B3LYP predicts that pyrite-type rhodium diselenide has a lattice constant a of 6.150 Å. When it is measured, a = 5.982 Å (diffraction). r2SCAN+D3 predicts that vanadyl molybdate (space group P4/n) (remark: D3 may have made this false) has a spin moment of V of 0.61 μB. Experiment gives it an ordered moment of 0.41 μB (for V, 2 K, neutron powder diffraction). revPBE+D3 predicts that gadolinium orthoaluminate perovskite has a calculated band gap of 3.43 eV. As measured, GdAlO3 (Pnma) has an optical gap of 7.08 eV (host exciton energy). AM05 predicts that Si2ON2 (space group Cmc21) has an isotropic shear modulus of 93.7 GPa, an isotropic Young's modulus of 227 GPa, an isotropic Poisson's ratio of 0.210, an elastic constant C11 of 306 GPa, an elastic constant C12 of 79.4 GPa and an elastic constant C13 of 50.6 GPa. Experimentally, Si2ON2 (Cmc21) has a shear modulus of 90.6 GPa (polycrystal, 100% dense, ultrasonic pulse-echo overlap and resonance), a Young's modulus of 230 GPa (ceramic, extrapolated to zero porosity, MgO additive, ultrasonic phase comparison) and a Poisson's ratio of 0.2 (ceramic, hot pressed with 5 wt% MgO, 99% dense). rVV10 predicts that CaC2-type barium acetylide has a volume of 23.0 Å³/atom. evGW0 predicts that BaHgSe₂ (space group Pmc2₁) (on the r2SCAN+rVV10 structure) has a calculated least direct gap of 2.03 eV. Experimentally, it has a band gap of 1.56 eV (optical diffuse reflectance spectroscopy). DFT (PBEsol) gives TaCl3 (space group C2/m) a lattice constant a of 6.117 Å, a lattice constant b of 9.731 Å, a lattice constant c of 6.750 Å and a cell angle β of 103.93 degrees. AM05 gives beryllium orthosilicate (space group R-3) a calculated band gap of 5.96 eV. In experiments on Be2SiO4 (R-3), the band gap is 8.5 eV (single crystal, 300 K, estimate from VUV reflection and luminescence excitation spectra). HSE06 hybrid DFT predicts that orthorhombic gadolinium ferrite (remark: the highest of several in any direction) has a LO phonon at Γ of 643 cm⁻¹. r2SCAN+D4 gives delafossite PdCrO₂ a formation energy of -1.74 eV/atom. LAK gives cotunnite-type strontium dihydride (space group Pnma) a formation energy of -0.67 eV/atom. In experiments on it, the formation enthalpy is -42.3 kcal/mol (distorted PbCl2 type). LAK gives hexagonal FeGe (space group P6/mmm) a net magnetic moment of 1.29 μB/atom. Experimentally, FeGe (cubic B20, P213) has a saturation moment per atom of 0.5 μB. MS2 predicts that Ba5In4Te4S7 (space group Imm2) has a volume of 31.9 Å³/atom. When Ba5In4Te4S7 (Imm2) is measured, the volume is 31.43 Å³/atom (293 K, diffraction). r2SCAN0 predicts that chalcopyrite AgFeSe₂ has a calculated least direct gap of 2.85 eV. PET-OMAD, harmonic, on a structure that the potential relaxed and DFT didn't gives hexagonal indium(III) nitride (remark: without LO-TO splitting) a highest zone-center phonon frequency of 553 cm-1. When InN (F-43m) is measured, the highest zone-centre phonon is 457 cm⁻¹ (film, Raman scattering). DFT (PBEsol) gives monoclinic copper(II) oxide (space group C2/c) a formation energy of -0.61 eV/atom. Experimentally, it has a formation enthalpy of -156.1 kJ/mol (tenorite, 298.15 K). r2SCAN+D3 predicts that xenotime terbium orthophosphate has a bulk modulus of 159 GPa. r2SCAN+D4 predicts that zinc-blende gallium(III) antimonide has a highest phonon at Γ with LO-TO splitting of 235 cm⁻¹ and a LO phonon at Γ of 235 cm⁻¹. In the lab, it shows a zone-centre LO phonon of 241 cm⁻¹ (zincblende, 4 K). revPBE predicts that NaCl-type samarium monosulphide (4f electrons in the valence) has a volume of 25.4 Å³/atom. In the lab, it shows a volume of 23.15 Å³/atom (diffraction). r2SCAN meta-GGA gives tungsten tetraboride (space group P6₃/mmc) an elastic constant C66 of 235 GPa. BLYP gives bismuth oxyselenide (space group I4/mmm) an electronic permittivity of 12.7. Measurements on it find an electronic permittivity of 13.3 (single crystal, in the basal plane, infrared reflectivity fit). r2SCAN+rVV10 with independent particles and G0W0's gap predicts that silver indium ditelluride (space group I-42d) (on the r2SCAN+rVV10 structure) has an electronic permittivity of 9.00. In the lab, it shows an electronic permittivity of 6.48 (300 K, E perpendicular to [111]). BEEF-vdW gives hcp titanium a longitudinal speed of sound of 6.23 km/s, a transverse speed of sound of 3.23 km/s and a Debye temperature of 416 K. In the lab, it shows a longitudinal speed of sound of 6260 m/s (hcp), a transverse speed of sound of 3.12 km/s (commercially pure) and a Debye temperature of 420 K (α, calorimetric). DFT (PBEsol) gives ferroelectric LiTaO3 (space group R3c) a longitudinal speed of sound of 5.74 km/s, a transverse speed of sound of 3.44 km/s and a Debye temperature of 517 K. Experiment gives LiTaO3 (R3c) a longitudinal speed of sound of 6.2 km/s (single crystal), a transverse speed of sound of 3.6 km/s and a Debye temperature of 452 K (single crystal, diffraction). HSEsol predicts that Magnéli phase V₅O₉ has a net magnetic moment of 0.50 μB/atom. HSE06+D3 predicts that trippkeite (copper(II) metaarsenite) has a calculated band gap of 3.55 eV. revPBE+D3 gives CeB4 (space group P4/mbm) a lattice constant a of 7.094 Å and a lattice constant c of 4.032 Å. Experimentally, CeB4 (P4/mbm) has a = 7.205, c = 4.09 Å (UB4 type, X-ray diffraction). LAK predicts that frankdicksonite (barium difluoride) has a formation energy of -4.28 eV/atom. When it is measured, the formation enthalpy is -1209 kJ/mol (298 K). r2SCAN+rVV10 gives hcp ruthenium metal (space group P6₃/mmc) an elastic constant C33 of 713 GPa, an elastic constant C44 of 204 GPa and an elastic constant C66 of 212 GPa. In the lab, it shows a C33 of 624 GPa (hcp, 300 K), a C44 of 185.3 GPa (hcp, single crystal, 173 K) and a C66 of 187.5 GPa (hcp, 300 K). HSE06+D3 predicts that grossular garnet Ca₃Al₂Si₃O₁₂ has a volume of 10.2 Å³/atom. When it is measured, the volume is 10.39 Å³/atom (298 K, diffraction). HSEsol gives wurtzite-stannite Cu₂MgSiS₄ a volume of 18.4 Å³/atom. As measured, it has a volume of 18.83 Å³/atom (293 K, diffraction). r2SCAN0 gives sillenite-type Bi₁₂GeO₂₀ (on the r2SCAN structure) a calculated least direct gap of 4.97 eV.